Calculated properties

compound  space group  system  theory  remark  result  experimental value
RhPt8  I4/mmm  -  r²SCAN+SOC  -  enthalpy of formation 0.00 eV/atom  -
BiCdSb  P3m1  (11-20) facet, 6.4 Å film  r2SCAN  -  density of electronic states g(E) within roughly 0.2 eV on either side of the Fermi level 0.159 states/eV per atom  -
Pd<sub>2</sub>SrP<sub>4</sub>  I4/mmm  (1 0 0) facet, 3.4 Å film  LDA  doubtful: it includes the strain energy of another functional's geometry  surface energy σ 1.06 J m⁻²  -
hexagonal La2O3  P-3m1  Eu substituting for La, 1 in 18  DD-r²SCANH  doubtful  theoretical largest E<sub>g</sub> near the Fermi energy 4.381 eV  undoped La2O3 (P-3m1): band gap 5.5 eV (optical edge)
Nb2CuZn3  P63/mmc  -  PBEsol  -  density of electronic states g(E) within roughly 0.4 eV on either side of the Fermi level 0.842 states/eV per atom  -
TaHf<sub>2</sub>S<sub>4</sub>Se<sub>2</sub>  C2/m  -  r²SCAN+D3(BJ)  -  a 18.58 Å; unit-cell parameter b 3.564 Å; unit-cell parameter c 6.055 Å; mass density 6.826 g/cm^3; mean nearest-neighbour distance 2.526 Å; β (conventional cell) 90.66 °  -
SnGeSe<sub>4</sub>  P1  -  r2SCAN  -  theoretical largest E<sub>g</sub> near the Fermi energy 1.867 eV; theoretical energy gap between occupied and unoccupied states 1.867 eV  -
AlSc<sub>2</sub>N  P6<sub>3</sub>/mmc  substitutional indium on the aluminum site, 1 in 8  r2SCAN  -  ΔE<sub>sub</sub> -0.33 eV  -
trigonal YbCd2Sb2  P-3m1  neutral point defect He_i, 30 atoms per supercell  r2SCAN  -  largest displacement of a host atom 0.042 Å  -
InCu<sub>2</sub>Se<sub>2</sub>S  Cc  -  HSE12s  -  density of electronic states g(E) within roughly 0.4 eV on either side of the Fermi level 0.406 states/eV per atom  -
AgCa<sub>2</sub>TeO<sub>6</sub>  P1  neutral tellurium antisite on the calcium site (site 1 of 2), 30-atom cell, from the pure elements  HSE06  doubtful: it includes the strain energy of another functional's geometry  formation energy E<sub>f</sub> 3.68 eV  -
BiScSe<sub>3</sub>  P2<sub>1</sub>/m  (0 1 0) facet, 7.9 Å film  r2SCAN  -  mean nearest-neighbour distance 2.606 Å; height difference between the highest and lowest nuclei in the film 7.039 Å; closest atom–atom distance 2.547 Å  -
AlGa<sub>3</sub>La<sub>3</sub>  P-1  neutral aluminum vacancy, 28-atom cell, from the pure elements  PET-OMat-S (machine-learned potential)  -  formation energy E<sub>f</sub> 1.65 eV  -
Ni3N  P6322  (11-20) surface, 11.4 Å film  HSE06  doubtful: it includes the strain energy of another functional's geometry  surface energy σ 1.90 J m⁻²  -
VPd3Au12  P4/mmm  neutral V-on-Au antisite (site 2 of 5), 32-atom cell  r2SCAN  doubtful: the average over energy may be far from the value at the Fermi level itself, and can even change the other way  density of electronic states g(E) within roughly 0.4 eV on either side of the Fermi level 0.476 states/eV per atom  -
Ta<sub>5</sub>Ti  P2<sub>1</sub>/m  (0 0 1) facet, 16.0 Å film  PBEsol+DMFT  -  largest local d moment surviving at long times in the paramagnet 0.246 Bohr magnetons; largest instantaneous d-shell moment m<sub>inst</sub> 1.622 Bohr magnetons; mass enhancement factor 1.050  -
CoRuScP<sub>2</sub>  I-4m2  (1 0 0) facet, 5.7 Å film  r²SCAN+rVV10  -  surface energy σ 2.26 J m⁻²  -
Sc3SiSe  P21/m  (001) surface, 15.1 Å film  PBEsol  -  E<sub>vac</sub> − E<sub>F</sub> 3.22 eV  -
Sr2NiCuAs2  P-6m2  neutral Cu vacancy, 24-atom cell, from the pure elements  r2SCAN  -  formation energy E<sub>f</sub> 0.69 eV  -
Hg4Si3GeS4  Cm  -  r2SCAN  -  enthalpy of formation -0.06 eV/atom  -
AlGa<sub>2</sub>Co<sub>3</sub>  P4/mmm  (1 1 0) facet, 4.0 Å film  r²SCAN+rVV10  doubtful: it includes the strain energy of another functional's geometry  surface energy σ 1.97 J m⁻²  -
Ag<sub>5</sub>Au<sub>4</sub>  I4/mmm  (1 0 0) facet, 8.6 Å film  r2SCAN  doubtful  closest atom–atom distance 2.810 Å  -
Sn<sub>3</sub>ZrSe<sub>8</sub>  P2/m  substitutional bismuth on the selenium site (site 1 of 3), 1 in 16  r²SCAN+rVV10  doubtful: it includes the strain energy of another functional's geometry  ΔE<sub>sub</sub> 1.69 eV  -
ScYN<sub>2</sub>  R-3m  neutral nitrogen vacancy, 28-atom cell  HSE06  -  theoretical largest E<sub>g</sub> near the Fermi energy 0.878 eV; theoretical energy gap between occupied and unoccupied states 0.000 eV  -